Simulation summary

CoSmSi (P4/nmm), under an applied pressure of 6 GPa by r²SCAN → net magnetic moment μ 2.04 Bohr magnetons per atom
LaSb (P63/mmc) by RPA@r2SCAN → E_form -1.09 eV per atom [experimental value: LaSb (Fm-3m): formation enthalpy = -261.1 kJ/mol, or -1.353 eV/atom (300 K, direct-reaction isoperibol calorimetry)]
Ga7As6Sb (R3m), (0001) biaxial strain, ε = +3% by HSE06 → computed band gap 0.32 eV
Al4ZnAs4Se (R3m) by MS2 → me* 0.35 m_0
Fe2Ca3O4Cl2 (I4/mmm) by BEEF-vdW → net magnetic moment μ 0.60 Bohr magnetons per atom
Ti2MnFePd2Al2 (P-4m2) by LDA → E_form -0.58 eV per atom
C6H10O3 (P32) by evGW@r2SCAN → computed minimum direct band gap 9.189 eV
niobium disilicide (P6/mmm) by PBEsol → bulk modulus B 167 GPa [experimental value: NbSi2 (P6222): bulk modulus = 191.5 GPa (single crystal, resonant ultrasound spectroscopy)]
Cs2MnBr4 (I4/mmm) by MACE-MPA-0 (machine-learned potential) (remark: not the ground state; without LO-TO splitting) → top zone-centre optical mode 144 cm⁻¹
Cu4La3Ge4 (I-43m) by r²SCAN → near-Fermi-level density of states (DOS, window half-width ≈ 0.4 eV) 0.503 states/eV per atom
Cd2CaCs2Te4 (C2/m) by PET-OMat-S (machine-learned potential) → E_form -0.99 eV per atom
K2Ca2SbBi (P4mm) by PET-OMAD-S (machine-learned potential) (remark: without LO-TO splitting) → top zone-centre optical mode 195 cm⁻¹